{"formula": "NbP", "sg": "P6₃/mmc", "case": "starting from the NiAs-type structure", "xc": "PET-OMat-S (machine-learned potential)", "shear modulus (Hill average) [GPa]": 103.4, "Young's modulus (Hill average) [GPa]": 258.7, "energy relative to the I41md structure [meV/atom]": 79.91, "Poisson's ratio (Hill average)": 0.251, "longitudinal speed of sound in a polycrystal [km/s]": 6.980, "transverse speed of sound in a polycrystal [km/s]": 4.023}
{"formula": "SnGe", "sg": "P2", "xc": "DFT (PBEsol)", "lattice constant a [Å]": 3.050, "lattice constant b [Å]": 23.18, "lattice constant c [Å]": 4.115, "density [g/cm³]": 7.038, "mean distance to the nearest neighbour [Å]": 2.784, "β of the conventional cell [°]": 111.4}
{"formula": "CaPbHf₂O₆", "sg": "P4/mmm", "xc": "SevenNet-0 (machine-learned potential)", "shear modulus (Hill average) [GPa]": 82.45, "Young's modulus (Hill average) [GPa]": 212.4, "elastic constant C11 [GPa]": 331.5, "elastic constant C12 [GPa]": 85.63, "elastic constant C13 [GPa]": 85.19, "elastic constant C33 [GPa]": 327.4}
{"formula": "WZ AlAs", "case": "-2% (101̄0) biaxial strain", "observed": "unstrained AlAs (F-43m): band gap 2.16 eV", "xc": "GW (G₀W₀@PBE)", "computed band gap [eV]": 2.09}
{"formula": "TaWS₄", "sg": "P6̄m2", "case": "+1% (0001) biaxial strain", "xc": "optB88-vdW", "density of states within about 0.2 eV of the Fermi level [states/eV per atom]": 0.409, "energy relative to the unstrained cell [meV/atom]": 3.140, "mean in-plane stress, positive in tension [GPa]": 2.630}
{"formula": "GaAlAs₂", "sg": "R3m", "case": "at the lattice parameters of GaAlP₂", "xc": "DFT-LDA", "shear modulus (Hill average) [GPa]": 39.30, "Young's modulus (Hill average) [GPa]": 105.7, "elastic constant C11 [GPa]": 176.5, "elastic constant C12 [GPa]": 85.23, "elastic constant C13 [GPa]": 71.87, "elastic constant C33 [GPa]": 209.0}
{"formula": "Eu₂Cu₃Si₅", "sg": "Ibam", "xc": "PBE+U", "volume [Å³/atom]": 17.3}
{"formula": "TiSiC2", "sg": "P63mc", "case": "-1.5% uniaxial strain along [1-100]", "xc": "PW91", "computed smallest direct gap [eV]": 0.947}
{"formula": "L10 NiCu", "sg": "P4/mmm", "xc": "PET-OMat-S (machine-learned potential)", "remark": "without LO-TO splitting", "highest zone-center phonon [cm-1]": 281}
{"formula": "Ge₅SiN₈", "sg": "F4̄3m", "xc": "SevenNet-0+D3(BJ) (machine-learned potential)", "lowest optical phonon at the zone centre (negative if imaginary) [cm⁻¹]": 139.9}
{"formula": "rutile HfO₂", "case": "under uniaxial strain of +3% in the [110] direction, other dimensions fixed", "observed": "unstrained HfO2 (P21/c): highest zone-centre phonon 773 cm⁻¹ (Raman scattering)", "xc": "DFT (PBEsol)", "remark": "without LO-TO splitting", "highest zone-center phonon [cm-1]": 771}
{"formula": "ZnAl₂Se₄", "sg": "I4̄", "xc": "DFT (PBE)", "remark": "without LO-TO splitting", "highest zone-center phonon [cm-1]": 361}
{"formula": "MoP", "sg": "P6̄m2", "case": "at 4.5 GPa", "observed": "MoP (P-6m2) at ambient pressure: volume 14.35 Å³/atom (diffraction)", "xc": "SevenNet-0 (machine-learned potential)", "volume [Å³/atom]": 14.3}
{"formula": "antifluorite K₂Te", "case": "at 1 GPa", "observed": "K2Te (Fm-3m) at ambient pressure: volume 45.15 Å³/atom (diffraction)", "xc": "DFT (r2SCAN)", "volume [Å³/atom]": 43.0}
{"formula": "HfZr₃O₈", "sg": "Amm2", "xc": "DFT (r2SCAN)", "electron effective mass [m_e]": 0.87}
{"formula": "Mn5Pt2Pd3", "sg": "P2/m", "xc": "DFT (PBE)", "lattice constant a [Å]": 6.873, "lattice constant b [Å]": 2.976, "lattice constant c [Å]": 7.455, "density [g/cm³]": 10.78, "mean distance to the nearest neighbour [Å]": 2.704, "β of the conventional cell [°]": 96.26}
{"formula": "Cd₂YNbO₆", "sg": "Cc", "xc": "MACE-MPA-0 (machine-learned potential)", "lowest optical phonon at the zone centre (negative if imaginary) [cm⁻¹]": 52.69}
{"formula": "GeSiO₄", "sg": "Fmmm", "case": "at 8 GPa", "xc": "GLLB-SC", "computed band gap [eV]": 8.17}
{"formula": "HfZrGe₂O₈", "sg": "Cm", "xc": "DFT (r2SCAN)", "hole mass (harmonic mean over directions) [m_e]": 3.405}
{"formula": "NaNbO₃", "sg": "P4mm", "observed": "NaNbO3 (Pbcm): smallest direct gap 4.45 eV (295 K, spectroscopic ellipsometry)", "xc": "AM05", "computed smallest direct gap [eV]": 2.579}
{"formula": "Co₃Ni₃P₂As₄", "sg": "Cm", "xc": "DFT (r2SCAN)", "density of states within about 0.4 eV of the Fermi level [states/eV per atom]": 0.422}
{"formula": "CoNi3B2", "sg": "Fmm2", "case": "+2% uniaxial strain along [001]", "xc": "PET-OMat-S (machine-learned potential)", "volume [Å³/atom]": 8.8}
{"formula": "In3P2As", "sg": "P3m1", "xc": "PET-OMAD-S (machine-learned potential)", "elastic constant C44 [GPa]": 24.73, "Poisson's ratio (Hill average)": 0.297, "Vickers hardness (empirical estimate) [GPa]": 4.323, "longitudinal speed of sound in a polycrystal [km/s]": 4.429, "transverse speed of sound in a polycrystal [km/s]": 2.378, "elastic Debye temperature [K]": 265.8}
{"formula": "BaSr₂MgGe₂O₈", "sg": "P3̄m1", "case": "-4.5% (0001) biaxial strain", "xc": "PBE+D3(BJ)", "remark": "doubtful", "hole mass (harmonic mean over directions) [m_e]": 1.373}
{"formula": "PbLaAl2O6", "sg": "R32", "xc": "SCAN", "remark": "doubtful: it includes the strain energy of another functional's geometry", "formation energy [eV/atom]": -2.94}
{"formula": "MgZn₂O₃", "sg": "P3̄m1", "case": "at 3 GPa", "observed": "MgZn2O3 (alloy, P63mc): band gap 3.99 eV (film, optical transmission)", "xc": "HSEsol", "computed smallest direct gap [eV]": 3.502}
{"formula": "Mn₂V₃O₈", "sg": "P6₃mc", "xc": "PBE+U", "largest spin moment on one atom [μB]": 4.570}
{"formula": "Cu₂Se", "sg": "Pn3̄m", "case": "at 4.5 GPa", "observed": "Cu2Se (phase not stated) at ambient pressure: hole mass 0.5 m_e (300 K)", "xc": "DFT (r2SCAN)", "remark": "doubtful", "hole mass (harmonic mean over directions) [m_e]": 0.636}
{"formula": "Ir₂NiAg₂Cu₇", "sg": "Pmm2", "xc": "PW91", "density of states within about 0.4 eV of the Fermi level [states/eV per atom]": 0.656}
{"formula": "MgTeO", "sg": "R3", "xc": "PBE+D3(BJ)", "electron effective mass [m_e]": 0.49}
{"formula": "W₂S₃Se", "case": "nanosheet, under an in-plane biaxial strain of +1.5%", "xc": "DFT (PBEsol)", "remark": "doubtful", "electron affinity [eV]": 3.77}
{"formula": "MoVS₃Te", "sg": "P3m1", "xc": "DFT-LDA", "remark": "doubtful: the average over energy may be far from the value at the Fermi level itself, and can even change the other way", "density of states within about 0.2 eV of the Fermi level [states/eV per atom]": 0.565, "spin polarisation near the Fermi level [%]": -32.90}